First-principles data

Within r2SCAN+rVV10, trigonal AlGaIn2P4 in P3m1 (under an applied pressure of 6 GPa) is found to have a volume of 21.3 Å³/atom. half-Heusler CoNbSn was studied in r2SCAN meta-GGA, where its theoretical band gap equals 1.15 eV. As measured, MgO3Si (enstatite (orthorhombic)) has a refractive index of 1.65 (at 589 nm, single value). Within HSE06+BSE, akimotoite (MgO3Si) is found to have a refractive index at 589 nm with excitons of 1.772. Within PET-MAD-S 1.6 (machine-learned potential), Mo8Pd in I4/mmm is found to have a formation energy of 0.06 eV/atom. rhombohedral Hf2PtV3 in R-3m (uniaxially strained by -0.75% along [0001]) was studied in HSE06 hybrid DFT, where its lowest optical phonon at the zone centre (negative if imaginary) equals 114.4 cm⁻¹. Within PET-OMat-S (machine-learned potential), orthorhombic C4Nb3Zr in Pmmm is found to have a bulk modulus of 266 GPa. Within r2SCAN meta-GGA, hexagonal GeRu6Si2 in P-6 is found to have a resistivity from phonons at 300 K (in the basal plane) of 160.0 μΩ cm, a resistivity from phonons at 300 K (along c) of 63.77 μΩ cm, an electron-phonon coupling constant λ of 0.564 and an electrons' mean free path at 300 K of 2.277 nm. Within DFT (PBEsol), orthorhombic AsNb8P7 in Cmm2 (+1.6% (010) biaxial strain, out-of-plane dimension fixed) is found to have a lowest optical phonon at the zone centre (negative if imaginary) of 88.62 cm⁻¹. tetragonal Sb3Ti2Zn in P-4m2 was studied in PET-OMAD-S (machine-learned potential), where its elastic constant C44 equals 58.72 GPa, its Poisson's ratio (Hill average) equals 0.254, its longitudinal speed of sound in a polycrystal equals 4.830 km/s, its transverse speed of sound in a polycrystal equals 2.774 km/s and its elastic Debye temperature equals 340.6 K. monoclinic Cd3Se3TeZn in Pm (biaxially strained by -0.8% in the (010) plane) was studied in HSE06 hybrid DFT, where its theoretical band gap equals 1.62 eV. tetragonal AlGaNiPd in P4mm was studied in DFT (PBEsol), where its elastic constant C13 equals 157.2 GPa, its elastic constant C33 equals 199.6 GPa, its elastic constant C44 equals 86.60 GPa, its Drude plasma energy (mean over directions) equals 7.152 eV, its Drude plasma energy (in the basal plane) equals 7.222 eV and its Drude plasma energy (along c) equals 7.009 eV. Within r2SCAN meta-GGA, orthorhombic CSi7 in Amm2 is found to have a lattice constant a of 3.647 Å, a lattice constant b of 7.360 Å, a lattice constant c of 10.40 Å, a density of 2.481 g/cm³, a mean distance to the nearest neighbour of 2.144 Å and a shortest distance from C to its first shell of neighbours of 1.995 Å. CrSn4 in Im-3m (on the lattice of CrAl4) was studied in AM05, where its net magnetic moment equals 0.31 μB/atom. cubic Al2NiRu in Fm-3m was studied in r2SCAN meta-GGA, where its bulk modulus equals 200 GPa. Within PET-OMat-S (machine-learned potential), trigonal Al10NbW in P312 (remark: without LO-TO splitting) is found to have a highest zone-center phonon frequency of 372 cm-1. Within HSE06 hybrid DFT, orthorhombic N2OTi2 in Cmc2_1 is found to have an elastic Debye temperature of 448.9 K. Within DFT (PBEsol), CdZn2Te3 in Cc is found to have a mean electron effective mass of 0.07 m_e. 1T-S2Ta in P-3m1 (+2.4% (0001) biaxial strain, out-of-plane dimension fixed) was studied in r2SCAN+D3(BJ), where its density of states within about 0.2 eV of the Fermi level equals 0.587 states/eV per atom, its mean Fermi velocity equals 4.852 10⁵ m/s, its energy relative to the unstrained cell equals 14.44 meV/atom and its mean in-plane stress, positive in tension equals 4.632 GPa. Within HSE06 hybrid DFT, orthorhombic Al2GaP3 in Immm (fixed GaAl2As3 cell) is found to have a density of states within about 0.2 eV of the Fermi level of 0.421 states/eV per atom. Bi4S4ICl3 in P3m1 was studied in r2SCAN+D3(BJ), where its formation energy equals -0.76 eV/atom. Within r2SCAN meta-GGA, GaAlN2 in Pmn21 (-4.5% biaxial strain in the (001) plane) is found to have a volume of 10.2 Å³/atom. Within DFT (PBEsol), orthorhombic BrClO4Pb2Sb2 in Amm2 (uniaxially strained by +0.8% along [001]) is found to have a volume of 19.0 Å³/atom. Within DD-r2SCANH, tetragonal CdMgS4Zn2 in P-42m (biaxially strained by +1% in the (001) plane) is found to have a theoretical smallest direct gap of 3.753 eV. In experiments on NbSe2 (R3m), the volume is 21.62 Å³/atom (diffraction). Within HSE06+D3(BJ), 3R-NbSe2 is found to have a volume of 20.2 Å³/atom.